Calculated properties

Crystal & Symmetry & Case & Functional & Remark & Result & experiment \\
\hline
TaMo3CN & Cm & - & PET-OMat-S (machine-learned potential) & - & lowest optical phonon at the zone centre (negative if imaginary) 118.0 cm⁻¹ & - \\
RbTaO3 & Pm-3m & - & HISS+SOC & - & calculated smallest direct gap 4.446 eV & - \\
Ir$_2$PtSi$_4$ & R$\bar{3}$m & under 3 GPa pressure & OFR2 & - & volume 15 Å³ per atom & - \\
O$_6$Sn$_2$Ti & P$\bar{3}$1m & - & DFT-LDA & without LO-TO splitting & highest zone-center phonon frequency 724 cm⁻¹ & - \\
TeV$_2$ & I4/mmm & - & PET-OMat-S (machine-learned potential) & - & volume 16 Å³ per atom & - \\
CuGaLaNi & R3m & - & DFT (PBEsol) & without LO-TO splitting & highest zone-center phonon frequency 237 cm⁻¹ & - \\
Al$_4$NiSi & P4/mmm & - & HSE06 hybrid DFT & - & formation energy -0.3 eV per atom & - \\
VHfS3Se & P3m1 & - & rVV10 & - & net magnetic moment 0.2 μB per atom & - \\
rhombohedral BaO$_3$Ti & R3m & +2.25% [11$\bar{2}$0] uniaxial strain & optB88-vdW & - & volume 13 Å³ per atom & unstrained BaO3Ti (R3m): volume = 12.84 Å³/atom (diffraction) \\
AlNbO$_4$ & F$\bar{4}$3m & - & BLYP & - & Poisson's ratio (Hill average) 0.392; longitudinal speed of sound in a polycrystal 7.503 km/s; transverse speed of sound in a polycrystal 3.159 km/s; elastic Debye temperature 364.5 K & - \\
Fe$_2$PSiY & I4mm & - & r2SCAN meta-GGA & - & lattice constant a 3.871 Å; lattice constant c 9.429 Å; density 6.103 g/cm³; mean distance to the nearest neighbour 2.368 Å & - \\
Ba2ZnH6 & P-3m1 & +2.4% biaxial strain in the (0001) plane & HSE06 hybrid DFT & - & calculated band gap 2.4 eV & - \\
TiW2N3 & P63mc & - & WC & - & density of states within about 0.4 eV of the Fermi level 0.532 states/eV per atom & - \\
GaRu$_2$W & P4/mmm & - & r2SCAN meta-GGA & - & resistivity times mean free path, ρλ (in the basal plane) 6.395 10⁻¹⁶ Ω m²; resistivity times mean free path, ρλ (along c) 51.51 10⁻¹⁶ Ω m² & - \\
Pb4SnTe5 & R-3m & -1% biaxial strain in the (0001) plane & r2SCAN+rVV10 & - & energy relative to the unstrained cell 1.459 meV/atom; mean in-plane stress, positive in tension -0.682 GPa & - \\
KSe$_2$Tl & I4/mcm & - & r2SCAN+D3(BJ) & - & volume 28 Å³ per atom & - \\
Bi3AsTe6 & R3m & - & r2SCAN+D3(BJ) & - & mean electron effective mass 0.16 electron masses & - \\
C$_2$N$_4$Ti$_3$V$_3$ & P3m1 & - & r2SCAN meta-GGA & - & volume 9 Å³ per atom & - \\
Ag$_3$Ga$_2$InS$_6$ & C2/m & - & r2SCAN meta-GGA & - & mean electron effective mass 0.19 electron masses & - \\
Hf3C2N & P-3m1 & +5.4% shear strain between [0001] and [1-100] & DFT (PBEsol) & - & lowest optical phonon at the zone centre (negative if imaginary) 101.1 cm⁻¹ & - \\
HfN$_2$OZr & I4mm & under 9 GPa pressure & LDA (VWN) & - & calculated band gap 1.7 eV & - \\
BaPd$_2$Sn$_2$ & P$\bar{1}$ & - & r2SCAN meta-GGA & doubtful & volume 26 Å³ per atom & - \\
InAlPAs & Pmm2 & - & MACE-MPA-0+D3(BJ) (machine-learned potential) & - & volume 24 Å³ per atom & - \\
ZrWTi2Si4 & Pm & - & DFT (PBEsol) & - & volume 15 Å³ per atom & - \\
Na$_4$S$_3$Se$_3$Zr$_2$ & Cm & - & vdW-DF-cx & doubtful: it includes the strain energy of another functional's geometry & formation energy -1.4 eV per atom & - \\
TaNbPd & P4/nmm & - & PET-MAD-S 1.6 (machine-learned potential) & - & shear modulus (Hill average) 42.08 GPa; Young's modulus (Hill average) 115.7 GPa; elastic constant C11 187.6 GPa; elastic constant C12 152.8 GPa; elastic constant C13 130.7 GPa; elastic constant C33 179.0 GPa & - \\
Ag$_2$Br$_2$Cl$_4$InLi & P1 & - & r2SCAN meta-GGA & - & static dielectric constant 9 & - \\
Al2PAs & P3m1 & -1.5% uniaxial strain along [0001] & DFT-LDA & - & volume 21 Å³ per atom & - \\
AgCuIn$_2$Te$_4$ & I$\bar{4}$ & under 2 GPa pressure & HSE06 hybrid DFT & - & lowest optical phonon at the zone centre (negative if imaginary) 37.49 cm⁻¹ & - \\
C$_2$InNb$_4$Si & P$\bar{6}$m2 & - & r2SCAN meta-GGA & - & resistivity from phonons at 300 K (in the basal plane) 25.69 μΩ cm; resistivity from phonons at 300 K (along c) 73.82 μΩ cm; electron-phonon coupling constant λ 0.350; electrons' mean free path at 300 K 6.769 nm & - \\
Cu3BiS4 & P-43m & - & SCAN & doubtful: it includes the strain energy of another functional's geometry & formation energy -0.3 eV per atom & - \\
ordered Ba$_{0.25}$Sr$_{0.75}$Te & P4/mmm & - & r2SCAN meta-GGA & - & formation energy -2.0 eV per atom & - \\